Sc2Zn (space group I4/mmm, tetragonal), in the Hf2Zn lattice by r²SCAN => phonon-induced electrical resistivity parallel to the basal plane at room temperature 87.22 μΩ-cm, ρc (phonon-limited, 300 K) 59.09 μΩ-cm, total EPC strength λ 0.425, conduction-electron mean free path at room temperature 2.637 nm
TiSi6C7 (space group R3m) by PBEsol => isotropically averaged refractive index n(λ → ∞) 2.986
ReS2Te2Zr (space group P3m1, trigonal) by rev-vdW-DF2 => electronic DOS in a window of about ±0.2 eV centered on the Fermi energy 0.636 states/eV per atom
AlBN2 (space group Pmn21), +3% biaxial strain in the (100) plane by DD-RSH-CAM => calculated E_gap 5.94 eV
YNi3Cu2 (space group P6/mmm), +1.5% biaxial strain in the (0001) plane by PBEsol => frequency of the lowest Γ-point optical mode (negative values denote imaginary frequencies) 64.70 cm⁻¹
AgScZn2 (space group Fm-3m, cubic) by SevenNet-l3i5 (machine-learned potential) (remark: without LO-TO splitting) => top zone-centre optical mode 183 cm⁻¹
Bi2Li2PbSr (space group P-3m1, trigonal) by r²SCAN => effective mass of electrons 0.08 m0
H3RbSi (space group P21/m, monoclinic) by rSCAN => cell volume per atom 18.1 Å3/atom
InO6RuSr2 (space group Fm-3m, cubic) by HSE06 (remark: not the ground state) => net magnetization 0.30 μB/atom
IrSb3 (space group Im-3) by PET-MAD-S 1.6 (machine-learned potential) => cell volume per atom 25.3 Å3/atom [lab value: volume 24.76 Å³/atom (diffraction)]
AgAs2In3S2 (space group P-4m2, tetragonal) by MACE-MPA-0 (machine-learned potential) => frequency of the lowest Γ-point optical mode (negative values denote imaginary frequencies) 43.34 cm⁻¹
FScSe (space group P4/nmm, tetragonal) by PBEsol => frequency of the lowest Γ-point optical mode (negative values denote imaginary frequencies) 125.6 cm⁻¹, average κL at room temperature 4.153 W/(m K), κL perpendicular to c at room temperature 4.967 W/(m K), κL along the c axis at room temperature 2.526 W/(m K), lattice thermal conductivity (κxx + κyy + κzz)/3 at room temperature with one isotope per element 4.196 W/(m K)